tetragonal Fe4CoAl(101) slab in P4/mmm, 10.7 Å film
functional: GGA-PBEsol
density of states within about 0.2 eV of the Fermi level: 0.875 states/eV per atom
spin polarisation near the Fermi level: -33.75 %
largest spin moment on one atom: 2.897 μB

tetragonal SrZn4Ge3 in P4/mmm, neutral Ge vacancy (5-fold site), 32-atom cell, from the pure elements
functional: HSE06
remark: doubtful: it includes the strain energy of another functional's geometry
formation energy: 1.02 eV

Cu3Nb2O8 in P-1
functional: GGA-PBEsol
remark: not the ground state
volume: 11.4 Å³ per atom

MnFe3Ni2 in P4mm, (110) surface, 8.0 Å film
functional: BEEF-vdW
net magnetic moment: 2.19 μB per atom

monoclinic ordered Ga0.5Al0.5P in P2/m, neutral antisite P on the Ga sublattice, 48-atom cell, from the pure elements
functional: HSE06
remark: doubtful: it includes the strain energy of another functional's geometry
formation energy: 2.83 eV

monoclinic Hf3Zr3Ti2N8 in Cm, neutral Zr vacancy (site 2 of 3), 48-atom cell, from the pure elements
functional: r2SCAN+D3(BJ)-ATM
formation energy: 2.41 eV

Pd2Ni3GeSi3 in Amm2, (010) surface, 10.7 Å film
functional: HSE06
work function: 4.80 eV

monoclinic W5Mo7 in P2/m, neutral W vacancy (site 3 of 4), 24-atom cell
functional: SCAN+rVV10
density of states within about 0.4 eV of the Fermi level: 0.529 states/eV per atom

monoclinic Ti4GaGe7 in C2, neutral Ge vacancy (site 2 of 5), 48-atom cell
functional: HISS
density of states within about 0.4 eV of the Fermi level: 0.296 states/eV per atom

Cd3HgTe4 in Amm2, Ga substituting for Hg, 1 in 4
functional: HSE06
calculated widest gap near the Fermi level: 0.729 eV
calculated gap between filled and empty levels: 0.000 eV
measured: Cd0.75Hg0.25Te (alloy, F-43m): optical gap = 1.03 eV (film, electrodeposited, annealed at 300 C, optical absorption)

monoclinic La6GeTe5 in C2/m, Cl at the Te position (site 3 of 3), 1 in 15
functional: r2SCAN+SOC
density of states within about 0.4 eV of the Fermi level: 0.564 states/eV per atom

monoclinic Ti3CuAl2(001) slab in P2/m, 13.7 Å film
functional: GGA-PBEsol
work function: 4.31 eV

TiCu4 in I4/m, (100) surface, 8.7 Å film
functional: r²SCAN
mean distance to the nearest neighbour: 2.486 Å
distance between the film's outermost nuclei: 7.764 Å
shortest distance between two atoms: 2.405 Å

Sc3AsS2 in C2/m
functional: BEEF-vdW
density of states within about 0.4 eV of the Fermi level: 0.489 states/eV per atom

Y3Pd in Pnma, (100) surface, 3.5 Å film
functional: GGA-PBEsol
work function: 2.78 eV

hexagonal aluminum diboride in P6/mmm, Cu at the Al position, 1 in 8
functional: r²SCAN
density of states within about 0.4 eV of the Fermi level: 0.114 states/eV per atom

hexagonal LaPt4Ni in P6/mmm
functional: PET-OMat-S (machine-learned potential)
bulk modulus: 168 GPa

wurtzite indium arsenide
functional: PET-OMat-S+D3(BJ) (machine-learned potential)
volume: 28.6 Å³ per atom
measured: InAs (F-43m): volume = 27.79 Å³/atom (diffraction)

delafossite AgInO2 in R-3m, Hg substituting for In, 1 in 7
functional: r2SCAN+D4
largest spin moment on one atom: 0.060 μB

stannite copper zinc germanium selenide, Ir at the Ge position, 1 in 4
functional: BLYP
remark: doubtful: it includes the strain energy of another functional's geometry
substitution energy: 1.67 eV

rhombohedral SnGe3Se3Te(11-20) slab in R3m, 6.1 Å film
functional: HISS+SOC
electron affinity: 4.06 eV

tetragonal K2Sc2As2O in I4/mmm, neutral O vacancy, 35-atom cell
functional: r²SCAN
mean outward shift of the defect site's first shell of neighbours: 0.121 Å
largest shift of a host atom: 0.122 Å

V2GaC in R-3m, (11-20) surface, 4.4 Å film
functional: GGA-PBEsol
surface energy: 2.76 J/m²

chalcopyrite silver gallium telluride, Al at the Ag position, 1 in 8
functional: r2SCAN+rVV10
calculated widest gap near the Fermi level: 0.502 eV
calculated gap between filled and empty levels: 0.000 eV
measured: undoped AgGaTe2 (I-42d): band gap = 1.32 eV

tetragonal Sr2Pd4Ge3Si in P-4m2, Cu at the Pd position (site 3 of 3), 1 in 16
functional: GGA-PBEsol
substitution energy: 0.92 eV

tetragonal Cs2MgSnTe4(100) slab in I-42m, 13.6 Å film
functional: TASK
electron affinity: 3.41 eV

MgHgZn2Te4 in I-4, Ga substituting for Zn (site 1 of 2), 1 in 8
functional: GGA-PBEsol
remark: doubtful
net spin moment of the cell: 0.243 μB
largest spin moment on one atom: 0.044 μB

EuFe4Sb12 in Im-3, Cr substituting for Fe, 1 in 8
functional: GGA-PBEsol
remark: not the ground state; doubtful: the cells may be in different spin or electronic states, so their differences needn't come from the stated change
change in volume per atom: 1.314 %

orthorhombic antimony sulfobromide in Pnma, neutral antisite S on the Sb sublattice, 24-atom cell
functional: r2SCANh
calculated gap between filled and empty levels: 0.862 eV
net spin moment of the cell: 1 μB
largest spin moment on one atom: 0.301 μB

BaCaPb in P4/nmm, (100) surface, 10.5 Å film
functional: HSE06
electron affinity: 2.38 eV

EuCdSn in P63mc, (10-10) surface, 8.5 Å film
functional: r²SCAN
spin polarisation near the Fermi level: 76.75 %
largest spin moment on one atom: 6.560 μB

tetragonal HfRhNi2 in P4/mmm
functional: GGA-PBEsol
density of states within about 0.4 eV of the Fermi level: 0.860 states/eV per atom
spin polarisation near the Fermi level: -5.59 %
largest spin moment on one atom: 0.073 μB